{"formula": "Si3Ge5", "sg": "Pmm2, orthorhombic", "case": "+1.5% biaxial strain in the (100) plane, other dimensions held", "xc": "r2SCAN", "remark": "without LO-TO splitting", "highest zone-center phonon [cm-1]": 447}
{"formula": "Ba2Ru2N3F3", "sg": "Fmm2", "case": "+1.6% uniaxial strain along [100]", "xc": "PET-OMAD-S (machine-learned potential)", "volume [Å³/atom]": 18.7}
{"formula": "Ge2Sb2SeTe4", "sg": "Cm", "case": "-4.5% biaxial strain in the (010) plane", "xc": "PBEsol", "lattice constant a [Å]": 12.66, "lattice constant b [Å]": 6.006, "lattice constant c [Å]": 8.916, "density [g/cm³]": 6.728, "mean distance to the nearest neighbour [Å]": 2.779, "shortest distance from Sb to its first shell of neighbours [Å]": 2.708}
{"formula": "In3P2As", "sg": "P3m1", "xc": "MS2", "remark": "doubtful: it includes the strain energy of another functional's geometry", "formation energy [eV/atom]": -0.24}
{"formula": "TiCo2Ni", "sg": "P4/mmm, tetragonal", "xc": "LAK", "remark": "doubtful", "magnetic moment [μB/atom]": 0.46}
{"formula": "BaMn4O8", "sg": "R-3m, rhombohedral", "xc": "PBEsol", "magnetic moment [μB/atom]": 0.77}
{"formula": "TiSnSSe3", "case": "nanosheet, +2% uniaxial strain along a shortest lattice vector", "xc": "WC+SOC", "calculated band gap [eV]": 0.00}
{"formula": "Ge3Si3N8", "sg": "Pm, monoclinic", "case": "+4.5% shear strain between [100] and [010]", "xc": "PET-MAD-S 1.6 (machine-learned potential)", "energy relative to the unstrained cell [meV/atom]": 5.900, "shear stress [GPa]": 3.770}
{"formula": "SnGe3SeTe3", "sg": "Cm, monoclinic", "case": "+1% biaxial strain in the (001) plane", "xc": "PBE", "remark": "doubtful", "electron effective mass [m_e]": 0.23}
{"formula": "titanium monosilicide", "sg": "Fm-3m, cubic", "xc": "MACE-MPA-0 (machine-learned potential)", "volume [Å³/atom]": 16.1}
{"formula": "Sn2Si5Ge7", "sg": "Imm2, orthorhombic", "case": "Imm2 order with 48% unlike pairs", "xc": "GFN1-xTB (tight binding)", "volume [Å³/atom]": 24.2}
{"formula": "zirconium germanate", "sg": "Cmmm, orthorhombic", "xc": "MACE-MPA-0 (machine-learned potential)", "bulk modulus [GPa]": 196, "observed": "ZrGeO4 (I41/a): bulk modulus 238 GPa"}
{"formula": "GeSn8C", "sg": "Imm2, orthorhombic", "xc": "MACE-MPA-0 (machine-learned potential)", "bulk modulus [GPa]": 53}
{"formula": "AuBiF4", "sg": "Cmmm, orthorhombic", "xc": "r2SCAN", "remark": "doubtful", "hole mass (harmonic mean over directions) [m_e]": 2.859}
{"formula": "HfTi2MoO8", "sg": "Imm2, orthorhombic", "xc": "PBEsol", "formation energy [eV/atom]": -2.91}
{"formula": "Cs2PtC2", "sg": "P-3m1, trigonal", "xc": "r²SCAN+rVV10", "formation energy [eV/atom]": -0.20}
{"formula": "IrCu3", "sg": "Cmmm, orthorhombic", "case": "on the lattice of NiCu3", "xc": "PBEsol", "calculated band gap [eV]": 0.00}
{"formula": "VN", "sg": "P63mc", "case": "at 9 GPa", "xc": "PBEsol", "density of states at the Fermi level [states/eV per atom]": 0.406, "mean Fermi velocity [10⁵ m/s]": 2.372, "enthalpy relative to the rocksalt structure [meV/atom]": 330.2}
{"formula": "Na2Co5Ge4O14", "sg": "P-1, triclinic", "xc": "PBE+U", "largest spin moment on one atom [μB]": 2.740}
{"formula": "anduoite (ruthenium diarsenide)", "xc": "PBE", "volume [Å³/atom]": 17.4, "observed": "volume 16.61 Å³/atom (diffraction)"}
{"formula": "Sn3GeSi2N8", "sg": "C2, monoclinic", "case": "-0.8% uniaxial strain along [010]", "xc": "WC", "hole mass (harmonic mean over directions) [m_e]": 1.493}
{"formula": "α-tantalum hemicarbide", "sg": "P-3m1, trigonal", "case": "-1% biaxial strain in the (0001) plane", "xc": "PBEsol", "remark": "without LO-TO splitting", "highest zone-center phonon [cm-1]": 681}
{"formula": "In6ScBN8", "sg": "P-42m, tetragonal", "xc": "GFN1-xTB (tight binding)", "volume [Å³/atom]": 14.0}
{"formula": "ZnSiSb2", "sg": "P4/mmm, tetragonal", "case": "on the lattice of ZnSiBi2", "xc": "PBEsol", "mean distance to the nearest neighbour [Å]": 3.072, "mean distance from the Sb site to its 14 nearest neighbours [Å]": 3.318}